PBE predicts that Au5Cu3Sn8 [C2/m] has a θD from elastic constants of 188.7 K.
PBE predicts that In₄NPAs₂ [P1] has a relative energy vs. the Pm ordering with 62% heteroatomic pairs of 5.441 meV/atom.
PBE gives WMoS2Se2 [Cm] (remark: doubtful) an effective mass of electrons of 0.59 mₑ.
MACE-MPA-0 (machine-learned potential) predicts that MnCoGa₂ [Fm3̄m] has a cell volume per atom of 12.9 A^3/atom. Experimentally, MnCoGa2 (Fm-3m) has a volume of 12.47 Å³/atom (diffraction).
PBE+D3(BJ) predicts that CuInCl₄ [P2/m] (at 2 GPa) has a cell volume per atom of 21.1 A^3/atom.
PBE predicts that CsTiBr₃ [P6₃/mmc] (+1% uniaxial strain along [1-100]) has a lattice constant a of 8.033 Å, a c of 6.012 Å, a ρ of 4.184 g/cm3, a mean distance to the closest neighbouring atom of 2.914 Å, a shortest bond length from Cs to its first coordination sphere of 3.840 Å and a first-shell Cs bond distance (max.) of 4.023 Å. Experimentally, unstrained CsTiBr3 (P63/mmc) has a = 7.656, c = 6.357 Å (diffraction).
r2SCAN gives a sheet of GaSe (+0.75% biaxial strain in its plane) an ionisation energy of 6.01 eV.
GW (G₀W₀@PBE) predicts that ordered YSc₀.₅In₁.₅N₃ [C2] (+2.4% uniaxial strain along [001]) has a calculated bandgap of 1.70 eV.